DFT results

| compound | symmetry | system | functional | calculated band-gap energy [eV] | measured |
|---|---|---|---|---|---|
| CrAlB3 | Cm | -3% biaxial strain in the (001) plane, other dimensions held | PBE | 0.00 | - |
| periclase (magnesium monoxide) | - | - | GW (G0W0@LDA) | 7.65 | band gap = 7.8 eV (magnesia) |
| As₄GaIn₃ | R3m | - | HSE06+D3(BJ)-ATM | 0.35 | As4GaIn3 (alloy, F-43m): band gap = 0.57 eV (13 K, photoluminescence) |
| S₄Se₂Ti₃ | P-3m1 | - | rev-vdW-DF2 | 0.00 | - |
| CuO₆Sn₂Zn | R3 | - | HSE06 | 0.00 | - |
| Pb₂Y | P6/mmm | - | PBEsol | 0.00 | - |
| Co₃Mn₂S₂ | R-3m | - | PBEsol | 0.00 | - |
| AsBi₄IO₄ | C2/m | +2.25% uniaxial strain along [100] | PBEsol | 0.00 | - |
| K4ZnP2 | C2221 | - | RPBE | 1.36 | - |
| BiGeSbTe₄ | - | sheet, -1.5% uniaxial strain along a shortest lattice vector | LDA | 0.38 | - |
| Ba₂InSe₅Y | Cmc2₁ | +1% biaxial strain in the (001) plane | PBEsol | 1.03 | unstrained Ba2InSe5Y (Cmc21): band gap = 2.31 eV (powder, diffuse reflectance) |
| InGa3Al2N6 | Cm | -3% biaxial strain in the (010) plane | PBEsol | 2.11 | - |